crystal, space group, system, experimental value, method, result
K2RuBr2F4, C2/m, -, -, r2SCAN shifted to the HSE06 gap, "theoretical excess of the optical onset over the energy gap 0.14 eV; direct absorption onset at α = 10 μm⁻¹ 2.13 eV; linear absorption coefficient (direct transitions, 589 nm) 6.6 per μm; ideal solar cell efficiency for a 0.5 μm thick absorber with direct absorption only 8.1 %"
NaHgReO4, Cmcm, -, -, HSE06 hybrid DFT, theoretical energy band gap 3.37 eV
Sc₂Pt₉Ge, P4/mmm, -, -, r2SCAN meta-GGA, real part of the dielectric function at 633 nm 13; imaginary part of the dielectric function at 633 nm 29
Ga₂AlAsTe₃, Cm, -, -, r2SCAN+rVV10, bulk modulus B0 44 GPa
Fr₂NaCrCl₆, Fm3̄m, -, -, r2SCAN+U+rVV10, volume 27.4 Å3/atom
C7H15NO4, P21, -, -, r2SCAN+rVV10, energy above the ground-state hull 137 meV atom⁻¹; cohesive energy per atom 4.34 eV per atom; ρ_calc 1.48 g/cm³
Cs₂Ga₂Sb₂O₇, P3̄m1, 121Sb Mössbauer parameters, -, r2SCAN meta-GGA, Sb isomer shift relative to InSb -1.19 mm/s; eQV_zz(Sb) 14.23 mm/s; Vzz at the Sb nucleus -32.5 ×10²¹ V/m²; EFG asymmetry parameter η at the Sb site 0.00
AgAuZn2, Fm-3m, -, -, r2SCAN meta-GGA, mean Bader charge on silver atoms -0.13 e; mean Bader charge on gold atoms -0.83 e; mean Bader charge on zinc atoms 0.48 e
YZr3, Pmmn, -, -, r2SCAN meta-GGA, average atomic basin volume of yttrium from Bader analysis 18.4 Å^3; average atomic basin volume of zirconium from Bader analysis 27.7 Å^3
C13H12Cl2O6Zn, P-1, -, -, r2SCAN+rVV10, formation energy from the elements -0.40 eV per atom
Sc₂MgRh₅B₂, P4/mbm, -, -, r2SCAN meta-GGA, reflectivity at 450 nm 45 %; reflectivity at 550 nm 51 %; reflectivity at 633 nm 51 %; reflectivity at 650 nm 50 %
Nb2Fe5GaB2, P4/mbm, -, -, r2SCAN meta-GGA, magnetisation μ0M 0.17 T; spin polarization at the Fermi level -21 %
ordered MgIn₀.₅Ga₁.₅, C2/c, -, -, r2SCAN meta-GGA, reflectivity at 450 nm 87 %; reflectivity at 550 nm 87 %; reflectivity at 633 nm 87 %; reflectivity at 650 nm 87 %
TlBr₂F, C2/m, -, -, r2SCAN+rVV10, conduction-band effective mass 0.54 m₀
Nb₅Te, Cmmm, -, -, r2SCAN meta-GGA, Fermi-level density of states g(EF) in the presence of SOC 0.62 per eV per atom
ScSbTe, I4/mmm, -, -, r2SCAN+rVV10, volume-normalized absorption cross section of a small nanosphere in water (400–700 nm) 13 μm²/μm³; volume-normalized absorption cross section of a small nanosphere in water (700–1350 nm) 5.2 μm²/μm³
LaNiAl₃, Pnma, -, -, r2SCAN meta-GGA, DOS at the Fermi level 0.50 per eV per atom
Co₆Ge₂C, P4/mmm, -, -, r2SCAN meta-GGA, net magnetization 0.50 μB per atom
PtSiP, Pbca, -, -, r2SCAN meta-GGA, volume 16.0 Å3/atom
Ce(SeO₃)₂, P2₁/c, -, -, r2SCAN meta-GGA, C46 6.1 GPa
CuNbO₃, R3̄c, -, "CuNbO3 (C2/m): smallest direct gap 2.09 eV (powder, diffuse reflectance), band gap 2.0 eV (approximate value)", HSE06 hybrid DFT, theoretical minimum vertical gap between the valence and conduction bands 1.44 eV; theoretical band gap including spin-orbit coupling 1.37 eV
Cs₃InCl₄, Cmcm, -, -, r2SCAN+rVV10 shifted to the HSE06 gap, refractive index n along [100] at λ = 589 nm 1.90; index of refraction along b at a wavelength of 589 nm 1.86; refractive index n in the crystallographic c direction at λ = 589 nm 1.88
YAcCr₂O₈, F222, -, -, r2SCAN+U shifted to the HSE06 gap, "theoretical excess of the optical onset over the energy gap 0.17 eV; direct absorption onset at α = 10 μm⁻¹ 2.39 eV; linear absorption coefficient (direct transitions, 589 nm) 0.00 per μm; ideal solar cell efficiency for a 0.5 μm thick absorber with direct absorption only 12.5 %"
TaNi₂Te₂Se, P2₁/m, -, -, r2SCAN+rVV10, average interband ε₂ between 800 and 2500 nm 11